Calculated properties

Q: What does r²SCAN+U+rVV10 give for monoclinic Hg3VSe2F6 in C2/m, monoclinic?
A: The electron density-of-states effective mass is 4.8 mₑ, the effective density of states at the conduction band edge at room temperature is 2.7e+20 cm^-3, the ΔE to next CB (same spin) is 0.01 eV, the absolute energy difference between the majority- and minority-spin conduction band edges is 0.67 eV, the hole effective mass mp* is 22 mₑ and the hole density-of-states effective mass is 14 mₑ.

Task: estimate the r²SCAN result for Li5PuO6 in C2/m.
Answer: mh* along [10−1] 0.98 mₑ, mh* along b 4.0 mₑ and mh* along [101] 5.0 mₑ

Task: estimate the r²SCAN+rVV10 result for K2ReCl6 in P4/mnc.
Answer: average volume per atom 25.6 A^3/atom
Measurements on K2ReCl6 (Fm-3m) find a volume of 26.64 Å³/atom (diffraction).

Q: What does r²SCAN give for monoclinic Zr4NiCuP2 in Pm, monoclinic?
A: The abs(CQ) for Cu is 15.1 MHz and the highest NQR transition frequency for Cu is 7.88 MHz.

Task: estimate the r²SCAN result for tetragonal calcium tetraboride (CaB4) in P4/mbm, tetragonal.
Answer: Re εr at 633 nm wavelength 5.8 and absorptive part ε2 of the complex permittivity for 633 nm light 6.4

Task: estimate the r²SCAN+U shifted to the HSE06 gap result for triclinic Cu2FeAsO6 in P1, triclinic.
Answer: n(0) 2.33, high-frequency relative permittivity 5.44, index of refraction n for 589 nm light 2.53, birefringence Δn at long wavelengths 0.175, birefringence (λ = 589 nm) 0.299 and Vd 5.8

Q: What does r²SCAN+rVV10 give for hexagonal BaAgSb in P63/mmc, hexagonal?
A: The C11 is 106 GPa, the C12 is 34.0 GPa, the C13 is 24.4 GPa, the C33 is 57.4 GPa and the C44 is 28.0 GPa.

Task: estimate the r²SCAN result for cubic WMnRuGa in F-43m, cubic.
Answer: number of electrons in occupied 5d states per W atom 4.7, centre of gravity of the occupied W 5d states with respect to the Fermi energy -3.69 eV, number of electrons in occupied 3d states per Mn atom 6.0, centre of gravity of the occupied Mn 3d states with respect to the Fermi energy -1.65 eV, number of electrons in occupied 4d states per Ru atom 7.4 and centre of gravity of the occupied Ru 4d states with respect to the Fermi energy -3.42 eV

Task: estimate the r²SCAN result for tetragonal La2MgRh3As4 in P-4m2, tetragonal.
Answer: average volume of lanthanum atoms by Bader partitioning 21.6 Å^3, average volume of magnesium atoms by Bader partitioning 6.0 Å^3, average volume of rhodium atoms by Bader partitioning 19.8 Å^3 and average volume of arsenic atoms by Bader partitioning 21.3 Å^3

Task: estimate the r²SCAN result for rhombohedral HfAu4Zn2 in R-3m, rhombohedral.
Answer: average net Bader charge per Hf atom 1.87 e, average net Bader charge per Au atom -0.69 e and average net Bader charge per Zn atom 0.44 e

Task: estimate the r²SCAN result for tetragonal CaYRu2Si2 in P4mm, tetragonal.
Answer: minimum Ru–Si interatomic distance 2.41 angstrom, minimum Y–Ru interatomic distance 2.93 angstrom and minimum Ca–Ru interatomic distance 3.01 angstrom

Q: What does r²SCAN give for tetragonal Mg2AgAu2 in P4/mbm, tetragonal?
A: The number of electrons in occupied 4d states per Ag atom is 9.9, the centre of gravity of the occupied Ag 4d states with respect to the Fermi energy is -4.55 eV, the number of electrons in occupied 5d states per Au atom is 9.8 and the centre of gravity of the occupied Au 5d states with respect to the Fermi energy is -5.03 eV.